Simulation summary

PET-OMat-S+D3(BJ) (machine-learned potential) run on W3MoS2Se6 (space group P3m1), -0.75% biaxial strain in the (0001) plane (remark: without LO-TO splitting) finished: top zone-centre optical mode = 420 cm⁻¹
HSE06 run on SrZn2O3 (space group Immm, orthorhombic), -4.5% biaxial strain in the (001) plane finished: theoretical lowest direct bandgap = 3.670 eV
PBEsol run on TiRuSi2 (space group Pmn21, orthorhombic) finished: ΔE_f = -0.67 eV/atom
rVV10 run on Sb2O3 (space group P21/c, monoclinic), -1.2% biaxial strain in the (010) plane (remark: without LO-TO splitting) finished: top zone-centre optical mode = 583 cm⁻¹; vs measured: unstrained Sb2O3 (Pccn): highest zone-centre phonon = 683 cm⁻¹ (by Raman scattering)
HSE06 run on AgAu2TeSe3I (space group Cm, monoclinic), +1.5% uniaxial strain along [001] finished: theoretical lowest direct bandgap = 1.503 eV
PBEsol run on Mg7S2Se3Te2 (space group R3m), +1% biaxial strain in the (0001) plane finished: average volume per atom = 27.3 A^3/atom
LDA run on ordered In0.5Ga0.5P (space group P3m1, trigonal), at 0.5 GPa finished: average volume per atom = 22.2 A^3/atom
PBEsol run on zinc blende CdS, +1% uniaxial strain along [001], other dimensions held finished: strain energy E_s = 0.414 meV/atom, uniaxial stress σ (positive in tension) = 0.718 GPa
r2SCAN run on TiIrFeGe (space group I-4m2, tetragonal) finished: volumetric mass density = 11.52 g/cm^3, mean nearest-neighbour distance = 2.598 Å, a-axis lattice constant = 4.006 Å, length of lattice vector c = 6.620 Å, Fe-site bond length averaged over the 12 nearest neighbours = 2.677 Å
r2SCAN run on CaPdAuAg (space group I-4m2, tetragonal) finished: ab-plane electron-phonon resistivity at 300 K = 7.383 μΩ-cm, phonon-induced electrical resistivity in the c direction at 300 K = 6.092 μΩ-cm, dimensionless electron–phonon coupling λ_el-ph = 0.173, conduction-electron mean free path at 300 K = 22.86 nm
HSE06 run on Mn6Ga2SnSi3 (space group Cmmm) (remark: doubtful: it relaxed to a cell whose proportions differ from the given one's by over 8%) finished: theoretical energy band gap = 0.00 eV
PBEsol run on BaHfV2O8 (space group P-3m1, trigonal), -1% biaxial strain in the (10-10) plane finished: strain energy E_s = 1.078 meV/atom, average in-plane normal stress (+ tensile, − compressive) = -1.066 GPa